DFT results

V2MoIr9 in P4/mmm by SevenNet-0 (machine-learned potential) -> volume per atom 14.4 Å3/atom
SnCdPbSe3 in P3m1 by HSE06 -> calculated bandgap energy 0.61 eV
Ba2OTe in P4/nmm by GGA-PBEsol -> electron effective mass m* 0.35 m_0
In3Pt in I4/mmm by GGA-PBEsol -> volume per atom 20.5 Å3/atom
C5H11NO2 in P2_1/c, at 2 GPa by r2SCAN+D3(BJ) -> volume per atom 7.3 Å3/atom [measured: C5H11NO2 (P21/c) at ambient pressure: volume 8.79 Å³/atom (100 K, diffraction)]
Zr2WVC4 in R-3m by LDA -> DOS within ~0.2 eV of E_F 0.393 states/eV per atom
Ruddlesden-Popper HfSr2O4 by BLYP -> calculated lowest direct bandgap 3.851 eV
Mo6WTa2 in C2/m, -1% uniaxial strain along [001] by EAM (force field) -> volume per atom 16.0 Å3/atom
InGa5AsSb5 in P3m1 by r²SCAN -> cell length a 4.336 Å, c 21.21 Å, mass per unit volume 5.516 g/cc, mean NN distance 2.620 Å, minimum distance from Sb to its nearest neighbors 2.651 Å, maximum first-shell Sb–neighbour separation r_max 2.838 Å
AlHgZr2 in I4/mmm by PET-OMat-S (machine-learned potential) -> Debye temperature from elastic wave velocities 241.5 K
ZnCd6MgS8 in P-42m, at 1 GPa by evGW0@r2SCAN -> calculated bandgap energy 2.71 eV
H4MnSb3NS6 in R3 by PET-OMat-S (machine-learned potential) -> elastic tensor component C44 2.54 GPa, Poisson's ratio (Hill) 0.347, polycrystalline longitudinal elastic wave velocity v_l 2.712 km s⁻¹, transverse wave speed c_T in a polycrystalline solid 1.312 km s⁻¹, Debye temperature from elastic wave velocities 162.4 K